At the r²SCAN level, MgW4AlC2 in #187 shows an electrical resistivity at 300 K of 36.7 micro-ohm cm.

According to r²SCAN, ordered CaCuAs0.5Sb0.5 in #187 ((10-10) in-plane biaxial strain of +2.4%) has an average volume per atom of 22.4 A^3/atom.

According to LDA, SrGeS2 in #166 has a calculated smallest valence-to-conduction band gap at the same k-point of 1.569 eV.

At the HSE level, Pd6HfSn in Fm-3m shows a density of states within about 0.4 eV of the Fermi energy of 0.146 states/eV per atom.

At the r²SCAN level, Pd5Ge7 in #107 shows a lowest zone-centre optic mode frequency (negative when imaginary) of 55.16 cm⁻¹.

According to rVV10, TaWSe2Te2 in #156 ((0001) in-plane biaxial strain of -1%) has a density of states within about 0.2 eV of the Fermi energy of 0.533 states/eV per atom, a strain energy per atom of 2.575 meV per atom and an average in-plane stress (tensile positive) of -1.653 GPa.

According to PET-OMAD-S (machine-learned potential), ordered Cd0.25Zn0.75S0.5Se0.5 in #156 has a bulk elastic modulus of 64 GPa.

According to HSE, spinel ZnGa2O4 has a calculated smallest valence-to-conduction band gap at the same k-point of 4.548 eV.

According to HSE03, Hf2N2S in Immm has a calculated smallest valence-to-conduction band gap at the same k-point of 2.942 eV.

According to r²SCAN, ordered Ag2GeS2Te0.5Se0.5 in #8 has an average electron effective mass of 0.14 m_0.

At the LDA level, LuSi in #63 shows a density of states within about 0.2 eV of the Fermi energy of 0.472 states/eV per atom.

At the GGA-PBEsol level, ordered Ba0.75Sr0.25CaSb in #38 shows a bulk elastic modulus of 33 GPa.

According to GGA-PBEsol, NaMg4PAs2 in #123 (remark: doubtful: the cell is unstable against strain in DFT) has a stiffness matrix element C11 of 88.33 GPa, a stiffness matrix element C12 of 15.19 GPa, a stiffness matrix element C13 of 8.54 GPa, a stiffness matrix element C33 of 51.57 GPa and a stiffness matrix element C44 of -14.19 GPa.

According to RS-DDH, ordered In0.75Ga0.25P0.5As0.5 in #38 (shear strain of +1.12% between the [100] and [010] directions) has a calculated energy band gap of 0.60 eV.

At the HSE level, TiPtZnIn in #216 shows a lowest zone-centre optic mode frequency (negative when imaginary) of 96.94 cm⁻¹.

According to GGA-PBEsol, TaTi2Ru3 in #123 has a stiffness matrix element C33 of 402.5 GPa, a stiffness matrix element C44 of 95.83 GPa, an isotropic Poisson ratio (VRH) of 0.315, a longitudinal wave velocity of the polycrystalline aggregate of 5.884 km/s, a speed of sound (shear waves, polycrystal) of 3.057 km/s and a θ_D from elastic constants of 417.0 K.

At the BLYP level, Ir2ZnAl in #123 shows an enthalpy of formation of -0.62 eV/atom.

At the r²SCAN level, Ga5N2As3 in #119 (remark: without LO-TO splitting) shows a maximum zone-center phonon frequency (no LO-TO splitting) of 490 cm⁻¹.

According to BLYP, W2N in #194 has a density of states within about 0.2 eV of the Fermi energy of 0.694 states/eV per atom.

According to GGA-PBEsol, Pb2ZnSeS2 in #15 has a calculated energy band gap of 0.62 eV.

At the r²SCAN level, AuCu5Ga2 in I4/mmm shows an enthalpy of formation of -0.07 eV/atom.

At the GFN1-xTB (tight binding) level, VTi3C4 in #139 (remark: without LO-TO splitting) shows a maximum zone-center phonon frequency (no LO-TO splitting) of 564 cm⁻¹.

At the PBEsol+D3(BJ) level, GaAl2P2Sb in #119 shows a calculated energy band gap of 0.97 eV.

According to DD-PBE0, MgGeN2 in I-42d has a calculated energy band gap of 4.21 eV. Experimentally, MgGeN2 (Pna21) has a band gap of 4.28 eV (film, optical transmittance).

At the GGA-PBEsol level, B4PAs2Sb in R3m (+0.5% biaxial strain in the (11-20) plane) shows a lowest zone-centre optic mode frequency (negative when imaginary) of 89.67 cm⁻¹.

According to PBEsol+DMFT, TaNbPt2S6Se2 in Cm (-4.5% biaxial strain in the (001) plane) has a largest local d moment surviving at long times in the paramagnet of 0.152 Bohr magnetons, an instantaneous d-shell moment (maximum over sites) of 1.678 Bohr magnetons and a m*/m_band of 1.041.

At the GGA-PBEsol level, ordered CsCuClI0.5Br0.5 in #38 (+4.5% strain along [001], no Poisson relaxation) shows a lowest zone-centre optic mode frequency (negative when imaginary) of 34.22 cm⁻¹.

According to r²SCAN, Li3PSSe3 in #8 (remark: without LO-TO splitting) has a maximum zone-center phonon frequency (no LO-TO splitting) of 512 cm⁻¹.

According to GGA-PBEsol, ordered In0.6Al0.4As0.6Sb0.4 in #160 ((10-10) in-plane biaxial strain of -1.5%) has a lowest zone-centre optic mode frequency (negative when imaginary) of 25.93 cm⁻¹.

According to vdW-DF2, ordered SnHgS0.5TeSe0.5 in #6 (remark: doubtful: it relaxed to a cell whose proportions differ from the given one's by over 8%) has an enthalpy of formation of -0.14 eV/atom.

At the HSE level, BaTi2Ir2 in #139 shows a density of states within about 0.2 eV of the Fermi energy of 0.630 states/eV per atom.

According to r²SCAN0+SOC, AgInAt4 in I-4 (-0.8% biaxial strain in the (001) plane) has a calculated energy band gap of 2.04 eV.